Calculated properties

Nb₄Ir₄Ga₂BiSb (I-4, no. 82), under +6.75% shear between [110] and [001] by GGA-PBEsol => calculated VBM–CBM gap 0.33 eV
Mg₂PbCl₆ (magnesium lead chloride) (P-31m, no. 162) by mTASK (remark: doubtful) => harmonic mean of the directional hole effective masses 1.009 m₀
ZnB₂SiO₆ (R-3, no. 148) by CHGNet 0.3.0 (machine-learned potential) => V/N 8.5 Å3/atom
C₃₈H₂₂ (P2₁/c, no. 14), at a pressure of 0.5 GPa by r²SCAN => calculated VBM–CBM gap 1.35 eV
LiCoC₄O₄ (P-43m, no. 215), at a pressure of 6 GPa by PET-OMat-S (machine-learned potential) => V/N 15.5 Å3/atom
MgPb₃S₃Se (R3m, no. 160) by r²SCAN => harmonic mean of the directional hole effective masses 0.212 m₀, median ħω of optical transitions 3.611 eV
InGaF6 (R-3) by r2SCAN+D3(BJ) => electron effective mass m* 0.50 m₀
Fe₃Sn intermetallic (P6₃/mmc, no. 194), under biaxial strain of +1% in the (10-10) plane, other dimensions fixed by HSEsol (remark: doubtful) => energy relative to the unstrained structure 2.717 meV/atom, avg. in-plane stress (+ = tension) 2.918 GPa
Co₈Ru intermetallic (I4/mmm, no. 139) by MACE-MPA-0 (machine-learned potential) => C44 141.6 GPa, Poisson's ratio from the Hill-averaged bulk and shear moduli 0.276, longitudinal sound speed in the polycrystalline material 6.062 km/s, polycrystalline transverse sound velocity 3.374 km/s, elastic Debye temperature θD 498.4 K
Ag₂Al intermetallic (Cmmm, no. 65) by WC => average DOS within approximately ±0.2 eV of the Fermi level 0.264 states/eV per atom
U₂TlSe₆ (uranium thallium selenide) (Immm, no. 71) by OFR2 => average DOS within approximately ±0.2 eV of the Fermi level 0.836 states/eV per atom, spin polarisation in the vicinity of the Fermi level 87.86 %, highest spin magnetic moment among all atomic sites 1.853 μB
MgNi₂Ga intermetallic (Pm-3m, no. 221) by HSE => average DOS within approximately ±0.4 eV of the Fermi level 0.407 states/eV per atom
C6H12Se2 (P-1) by HSE06+D3(BJ) => V/N 10.4 Å3/atom
Co₃AsO₈ (R-3m, no. 166), at a pressure of 5 GPa by r²SCAN => relative volume change -3.590 %
Ru4CuAl3 (R-3m) by GGA-PBEsol => average DOS within approximately ±0.2 eV of the Fermi level 1.002 states/eV per atom
Cs₂SnH₅F (I4mm, no. 107) by SevenNet-0 (machine-learned potential) => ΔHf -0.56 eV per atom
rock-salt GeS (Fm-3m) by MACE-MPA-0 (machine-learned potential) => V/N 20.3 Å3/atom [measured: GeS (Pnma): volume 20.54 Å³/atom (diffraction)]
Heusler Co₂FeGe by HSE => average DOS within approximately ±0.2 eV of the Fermi level 0.117 states/eV per atom, spin polarisation in the vicinity of the Fermi level 99.88 %, Voigt–Reuss–Hill shear modulus 105.5 GPa, Hill-averaged Young's modulus 268.7 GPa, C11 292.4 GPa, C12 149.3 GPa
InSiTe₃, isolated sheet, +3% equibiaxial in-plane strain by GGA-PBEsol => E_vac − E_VBM 5.42 eV
Sc₂Zn₂O₅ (scandium zinc oxide) (P-3m1, no. 164) by r2SCAN+rVV10 => harmonic mean of the directional hole effective masses 1.306 m₀
Ti₁₀ON (P-1, no. 2), +1% uniaxial deformation along [001] by r²SCAN => V/N 15.0 Å3/atom
ZnAlNSe (R3m) by optPBE-vdW => Voigt–Reuss–Hill shear modulus 48.13 GPa, Hill-averaged Young's modulus 124.2 GPa, C11 175.6 GPa, C12 57.15 GPa, C13 52.67 GPa, C33 217.0 GPa
Sn₂TiPtSe₈ (tin titanium platinum selenide) (P2/m, no. 10), at a pressure of 2 GPa by HSE => average DOS within approximately ±0.4 eV of the Fermi level 0.131 states/eV per atom
ZnPbSi₄N₂ (P-6m2, no. 187) by rev-vdW-DF2 => calculated VBM–CBM gap 0.00 eV